First-principles data

## (100)-oriented MoTa4C4 surface (I4/m), 6.9-Å-thick slab
HSE results
calculated band gap: 0.00 eV

## (110)-oriented L21 InAu2Th surface, 7.5-Å-thick slab
GGA-PBEsol results
work function: 3.75 eV

## Zn7CaO8 (P3m1), O-site S (site 1 of 4), 12.5% S substitution
HSE results
lattice constant a: 6.812 Å
lattice constant c: 5.378 Å
mean distance from the doped site to its 4 nearest neighbours: 2.369 Å
change in volume per atom: 7.004 %

## Rh2BaGeP, thin film exposing the (100) face, about 8 Å thick, with ruthenium in place of the outermost rhodium
GAM results
work function: 3.85 eV

## Sr2Sb2O7 (Cmc21)
PBEsol0 results
remark: doubtful
calculated band gap: 1.23 eV
expt.: Sr2Sb2O7 (weberite, Imma): band gap 4.0 eV

## Hg2Cd3MgTe6 (P1), Hg-site Zn (site 1 of 2), substituted fraction x = 1/4
HSE results
calculated widest gap near the Fermi level: 1.143 eV
calculated gap between filled and empty levels: 1.143 eV

## TiNi3Y2Ge4 (C222)
MVS results
density of states within about 0.4 eV of the Fermi level: 0.451 states/eV per atom

## La2NiTiO6 (R-3), (11-20) surface, 11.1 Å film
GGA-PBEsol results
remark: not the ground state
calculated band gap: 0.57 eV

## In4Au3La (P4/mmm)
GGA-PBEsol results
density of states within about 0.4 eV of the Fermi level: 0.428 states/eV per atom

## TiPt8 (I4/mmm)
MEAM (force field) results
volume: 15.2 Å³/atom
expt.: volume 14.96 Å³/atom (diffraction)

## Al2Ga2Se3S2 (Cm)
r²SCAN results
volume: 20.1 Å³/atom

## HfVTa4Si4 (P4/m)
LAK results
remark: doubtful: it includes the strain energy of another functional's geometry
formation energy: -0.58 eV/atom

## Cu2RhMg3 (P4/mmm)
rev-vdW-DF2 results
density of states within about 0.2 eV of the Fermi level: 0.333 states/eV per atom

## (010)-oriented AlAu2 surface (Cmc21), 4.4-Å-thick slab
GGA-PBEsol results
surface energy: 1.21 J/m2

## In2NP (Cm)
r²SCAN results
lattice constant a: 14.26 Å
lattice constant b: 3.854 Å
lattice constant c: 9.166 Å

## MnAl (Pm-3m), (110) surface, 10.3 Å film
HSE results
work function: 4.31 eV

## Y4ZnN3 (P63/mmc), neutral N vacancy (site 1 of 2), 48-atom cell, from the pure elements
PET-MAD-S 1.6 (machine-learned potential) results
formation energy: 4.42 eV

## (100)-oriented BiLaO2Te surface (I4mm), 8.1-Å-thick slab
BEEF-vdW results
remark: doubtful: it includes the strain energy of another functional's geometry
surface energy: 0.73 J/m2

## Fe2K2Rb4O5 (Cm)
r²SCAN results
largest spin moment on one atom: 3.398 μB

## (110)-oriented Nb5Se4 surface (I4/m), 20.9-Å-thick slab
BLYP results
work function: 3.37 eV

## AgNCO (P21/m), Pb substituting for Ag, 1 in 8
r2SCAN+rVV10 results
net spin moment of the cell: 1 μB
largest spin moment on one atom: 0.180 μB

## Ni2CoTi (P4/mmm), Ni-site Fe, substituted fraction x = 1/16
GGA-PBEsol results
density of states within about 0.4 eV of the Fermi level: 0.819 states/eV per atom
spin polarisation near the Fermi level: -38.06 %
net spin moment of the cell: 7.845 μB
largest spin moment on one atom: 1.949 μB

## Ti3AlC (Pm-3m), Nb substituting for Al, 25% Nb
rev-vdW-DF2 results
density of states within about 0.4 eV of the Fermi level: 0.793 states/eV per atom

## W2Nb2S5Te3 (P3m1), neutral S antisite on the Te site (site 2 of 3), 36-atom supercell
MS-PBEl results
density of states within about 0.4 eV of the Fermi level: 0.439 states/eV per atom

## PbTi3O7 (P21/m), V substituting for Ti (site 3 of 3), 1 in 12
r²SCAN results
lattice constant a: 6.597 Å
lattice constant b: 3.806 Å
lattice constant c: 10.76 Å
mean distance from the doped site to its 6 nearest neighbours: 1.983 Å
change in volume per atom: -0.155 %

## BiGaO3 (P-1), neutral Bi vacancy, 30-atom cell
r2SCAN+D4 results
net spin moment of the cell: 3 μB
largest spin moment on one atom: 0.809 μB

## AgRuSrP (P4/nmm)
r2SCAN+rVV10 results
remark: doubtful: it includes the strain energy of another functional's geometry
formation energy: -0.68 eV/atom

## 1T-ZrS2 (P-3m1)
GW (G0W0@PBEsol) results
calculated band gap: 1.77 eV
expt.: band gap 1.68 eV (1T octahedral layered)

## (001)-oriented Ga5Au2 surface (C2/c), 9.8-Å-thick slab
PBEsol+D3(BJ) results
density of states within about 0.2 eV of the Fermi level: 0.320 states/eV per atom

## PtPdTa6 (Pm-3)
GGA-PBEsol results
transverse speed of sound in a polycrystal: 2.409 km/s
elastic Debye temperature: 312.6 K

## Ag4Cu (P4/mmm)
GGA-PBEsol results
formation energy: 0.04 eV/atom

## Ga5AlPSb5 (P1), As substituting for Sb (site 5 of 5), 1 in 10
HSE results
remark: doubtful: it includes the strain energy of another functional's geometry
substitution energy: -0.56 eV